Simulation summary

formula; space group; system; functional; remark; result; experiment
TaSe2; -; two-dimensional crystal, +0.75% uniaxial strain along a shortest lattice vector; r²SCAN; -; vacuum work function 5.6 eV; -
TiAlAs; Fdd2; +3.6% biaxial strain in the (001) plane; optB88-vdW; -; "DOS within ~0.2 eV of E_F 0.389 states/eV per atom; strain energy 34.73 meV per atom; half-trace of the in-plane stress tensor (compression negative) 8.944 GPa"; -
CrGeTe3; -; two-dimensional crystal, -1.2% biaxial strain in its plane; GGA-PBE; -; magnetization M 0.6 μB per atom; -
SnSi3CGe3; Cm, monoclinic; -0.75% uniaxial strain along [010]; GGA-PBE; -; "strain energy 0.247 meV per atom; uniaxial normal stress (compression negative) -0.434 GPa"; -
GeSi2O6; C2; +2.4% uniaxial strain along [100]; LDA; -; conduction-band effective mass 0.60 mₑ; -
ordered PbZr0.5Ti0.5O3; I4/m, tetragonal; +2% biaxial strain in the (110) plane; PET-OMat-S (machine-learned potential); -; atomic volume 14 Å³ per atom; -
cubic perovskite CaMoO3; -; -; GGA-PBEsol; -; "density 5.109 g/cm^3; mean NN distance 2.117 Å; unit cell dimension a 3.911 Å; average nearest-neighbor distance at the 12-coordinate Ca site 2.765 Å"; CaMoO3 (perovskite type, Pnma): density 5.171 g/cm³ (X-ray cell volume)
c-Si; -; at 1.5 GPa; GW (G0W0 from PBE); -; theoretical electronic band gap 1.0 eV; Si (diamond, Fd-3m) at ambient pressure: band gap 1.11 eV (298 K)
Fe3PbSeO8; Fdd2, orthorhombic; -; r²SCAN; -; maximum atom-resolved spin moment 3.970 Bohr magnetons; -
YSc2AlN4; I4/mmm, tetragonal; -; GGA-PBEsol; -; minimum optical phonon frequency ω_min at the Γ point (imaginary modes negative) -223.7 1/cm; -
ordered Mg0.5Cd0.5CuO2; P3m1, trigonal; -; GGA-PBE; -; atomic volume 13 Å³ per atom; -
Ba3ZrHf2O9; P4/mmm, tetragonal; -; SevenNet-l3i5 (machine-learned potential); -; atomic volume 15 Å³ per atom; -
W2CoAl5; P4/mmm, tetragonal; -; GGA-PBEsol; -; "DOS within ~0.2 eV of E_F 0.421 states/eV per atom; spin polarization around the Fermi energy -55.91 %; maximum atom-resolved spin moment 1.254 Bohr magnetons"; -
PbGeCS; P3m1, trigonal; -1.5% biaxial strain in the (0001) plane; PBEsol+D3(BJ); doubtful; DOS within ~0.2 eV of E_F 0.141 states/eV per atom; -
HfVMnOs; F-43m, cubic; -; PBE+rVV10L; -; formation energy per atom -0.3 eV per atom; -
LaIn3; Pm-3m, cubic; -; r²SCAN; doubtful; average v_F 6.190 10⁵ m/s; -
ordered Ge0.375Si0.625; Pmm2, orthorhombic; +1.5% biaxial strain in the (001) plane; Tersoff (force field); -; atomic volume 21 Å³ per atom; -
In2YAl3N6; Cm, monoclinic; -; GGA-PBEsol; -; "unit cell dimension a 12.34 Å; b-axis length 3.344 Å; length of lattice vector c 7.839 Å; density 5.112 g/cm^3; mean NN distance 1.960 Å; angle β between the conventional lattice vectors a and c 103.9 °"; -
Co2NiSn2S2; C2/m, monoclinic; +2% uniaxial strain along [001]; GGA-PBEsol; -; "longest S–neighbour distance in the first coordination sphere 2.150 Å; mean lateral strain ε_lat -0.522 %"; -
NbTi2W3N6; P3m1, trigonal; -; GGA-PBE; -; theoretical electronic band gap 0.0 eV; -
GaAl2N3; Immm, orthorhombic; -; HSE; -; theoretical electronic band gap 4.1 eV; GaAl2N3 (alloy, P63mc): band gap 4.87 eV (film, optical transmittance and reflectance)
Cu3Sn; P63/mmc; -; LDA; -; DOS within ~0.2 eV of E_F 0.248 states/eV per atom; -
HfSn3S5Se3; Pm, monoclinic; -; MACE-MPA-0+D3(BJ) (machine-learned potential); -; "VRH shear modulus G 21.95 GPa; Young's modulus (Voigt–Reuss–Hill average) 54.90 GPa; ν_VRH 0.251"; -
GeBiSbTe4; P2, monoclinic; +1.2% biaxial strain in the (001) plane; LDA; -; atomic volume 32 Å³ per atom; -
CsCl-type TlBr; -; -; GGA-PBE; -; formation energy per atom -0.9 eV per atom; formation enthalpy -172.7 kJ/mol (298 K)
HfGeSi4N8; F-43m, cubic; -; revPBE; -; m_h* (harmonic average over directions) 1.323 mₑ; -
RuCoAl2; P4mm, tetragonal; -; MACE-MPA-0 (machine-learned potential); without LO-TO splitting; top zone-centre optical mode 354 1/cm; -
LiBiZr2O6; R3, rhombohedral; -; GGA-PBEsol; -; m_h* (harmonic average over directions) 2.916 mₑ; -
InAlO3; P63/mmc; +1% uniaxial strain along [0001]; GGA-PBEsol; -; "strain energy 0.716 meV per atom; uniaxial normal stress (compression negative) 2.328 GPa"; -
PtFeCoNi; Pmm2, orthorhombic; on the lattice of MnFeCoNi; GGA-PBEsol; -; "mean NN distance 2.366 Å; average nearest-neighbor distance at the 12-coordinate Pt site 2.469 Å"; -
Zn2SeTe; P3m1; at 6 GPa; HSE06@PBE; -; theoretical smallest valence-to-conduction band gap at the same k-point 1.557 eV; ZnSe0.5Te0.5 (alloy, F-43m) at ambient pressure: band gap 2.3 eV
ordered SnSe1.5Te0.5; -; two-dimensional crystal; GGA-PBEsol; doubtful; vacuum work function 5.6 eV; -